Computed values

hexagonal B2 Ge1 Sn1 V4 in P6̄m2
functional: DFT-r2SCAN
density of states within about 0.2 eV of the Fermi level: 0.672 states/eV per atom

tetragonal Cd1 Zr2 in I4/mmm
functional: DFT-HSE06
lowest optical phonon at the zone centre (negative if imaginary): 95.01 cm⁻¹

orthorhombic Hg1 Mg2 Se3 Te1 Zn1 in Pmm2
functional: DFT-PBEsol
remark: doubtful
static permittivity: 11.6

InAlPSb in Pmm2, at 1.5 GPa
functional: DFT-r2SCAN
longest distance from Sb to its first shell of neighbours: 2.750 Å
change in volume: -2.284 %

tetragonal O1 V1 in P4/nmm
functional: DFT (LDA)
volume: 8.4 Å³/atom
measured: O1 V1 (Fm-3m): volume = 8.74 Å³/atom (diffraction)

cubic Al1 Ba2 Bi1 O6 in Fm3̄m, using the Ba₂ScBiO₆ cell parameters
functional: r2SCAN+rVV10
theoretical band gap: 0.00 eV

B2 VRu in Pm3̄m, uniaxial [111] strain of +1.5%
functional: GW (G0W0@PBEsol)
density of states within about 0.2 eV of the Fermi level: 1.707 states/eV per atom
mean Fermi velocity: 2.611 10⁵ m/s

monoclinic Al1 B1 N2 in Pm
functional: r2SCAN+rVV10
lowest optical phonon at the zone centre (negative if imaginary): 285.2 cm⁻¹
mean lattice thermal conductivity at 300 K: 75.20 W/(m K)
mean lattice thermal conductivity at 300 K with a single isotope of each element: 76.12 W/(m K)

monoclinic Br1 Cs1 H1 O1 Rb1 in Cm
functional: DFT-HSE06
remark: doubtful: the cells may differ in a second way, such as a distortion that only some of them made, so their differences needn't come from the stated change
theoretical smallest direct gap: 4.745 eV

orthorhombic Ge2 Ta1 in Fddd
functional: DFT-PBEsol
energy of formation: -0.27 eV/atom

rhombohedral O2 Pd1 in R3̄m
functional: r2SCAN+D3(BJ)
theoretical smallest direct gap: 1.776 eV

Zr2NbSb in Ama2
functional: TM
remark: doubtful: it includes the strain energy of another functional's geometry
energy of formation: -0.44 eV/atom

tetragonal Au2 Cu3 in I4/mmm, external pressure of 3 GPa
functional: PET-OMat-S (machine-learned potential)
lowest optical phonon at the zone centre (negative if imaginary): 80.63 cm⁻¹

tetragonal N2 Nb1 Zr1 in P4/mmm
functional: DFT-PBEsol
density of states within about 0.4 eV of the Fermi level: 0.434 states/eV per atom

NaScS2O8 in P-3m1
functional: PBE0-1/3+SOC
theoretical smallest direct gap: 7.832 eV

Sr2IrCd in Cm, +2.25% biaxial strain in the (001) plane, other dimensions held
functional: MACE-MPA-0 (machine-learned potential)
energy relative to the unstrained cell: 9.739 meV/atom
mean in-plane stress, positive in tension: 1.808 GPa

trigonal Cs1 I3 Na2 in P3̄m1
functional: PBEsol0
bulk modulus: 14 GPa

rhombohedral Mg3 O5 Zn2 in R3̄m
functional: DFT-PBEsol
bulk modulus: 168 GPa

tetragonal As4 Ga1 In3 in P4̄m2
functional: r2SCAN+SOC
remark: doubtful: the gap is so narrow that the bands may be crossed or inverted
theoretical smallest direct gap: 0.061 eV
measured: In0.75Ga0.25As (alloy, F-43m): band gap = 0.57 eV (12 K, band-to-band photoluminescence peak)

cubic Ag1 Sb1 Yb1 in F4̄3m
functional: DFT-HSE06
volume: 26.6 Å³/atom
measured: Ag1 Sb1 Yb1 (Pnma): volume = 24.57 Å³/atom (diffraction)

rhombohedral Ge2 In3 Sb3 Sn1 in R3
functional: DFT-HSE06
theoretical band gap: 0.00 eV

LaCoNiAs2 in I-4m2
functional: rMS-RPBEl
remark: doubtful: it relaxed to a cell whose proportions differ from the given one's by over 8%
energy of formation: -0.82 eV/atom

RbLi2As in R-3m
functional: DFT-r2SCAN
mean electron mass: 0.23 m_e

rhombohedral Pt1 Te1 Y2 in R3m
functional: DFT-PBEsol
remark: without LO-TO splitting
top optical phonon: 191 cm-1

cubic CaSiO₃ perovskite, +3% equibiaxial strain in (110)
functional: DFT-r2SCAN
density: 4.041 g/cm³
mean distance to the nearest neighbour: 1.948 Å
shortest distance from O to its first shell of neighbours: 1.802 Å
longest distance from O to its first shell of neighbours: 1.839 Å
strain normal to the (110) plane: -1.196 %
measured: CaSiO3 (cubic perovskite, Pm-3m): density = 4.258 g/cm³ (zero-pressure value from Birch-Murnaghan fit to high-pressure data, diamond-anvil X-ray diffraction)

trigonal Al5 As1 In1 Sb5 in P3m1
functional: PET-OMat-S+D3(BJ) (machine-learned potential)
shear modulus (Hill average): 27.57 GPa
Young's modulus (Hill average): 70.64 GPa
elastic constant C11: 96.55 GPa
elastic constant C12: 35.91 GPa
elastic constant C13: 29.01 GPa
elastic constant C33: 103.1 GPa

orthorhombic Cu1 Ru2 W1 in Cmcm
functional: DFT-r2SCAN
density: 13.69 g/cm³
mean distance to the nearest neighbour: 2.591 Å
lattice constant a: 5.788 Å
lattice constant b: 8.768 Å
lattice constant c: 4.298 Å
mean distance from the Cu site to its 12 nearest neighbours: 2.691 Å

tetragonal Nb6 Pd1 Ta1 in I4/mmm
functional: PET-MAD-S 1.6 (machine-learned potential)
bulk modulus: 143 GPa

rhombohedral Ag1 Al1 F6 in R3̄
functional: r2SCAN+D3(BJ)-ATM
energy of formation: -2.38 eV/atom

orthorhombic Cd2 Mg2 S1 Te3 in Pmm2
functional: PET-OMAD-S (machine-learned potential)
energy of formation: -0.68 eV/atom

HfOsP in P-62m
functional: DFT-HSE06
density of states within about 0.2 eV of the Fermi level: 0.445 states/eV per atom

tetragonal Ga1 Ti3 Zn2 in P4/mmm, under biaxial strain of +1.5% in the (001) plane, other dimensions fixed
functional: DFT-HSE06
remark: without LO-TO splitting
top optical phonon: 240 cm-1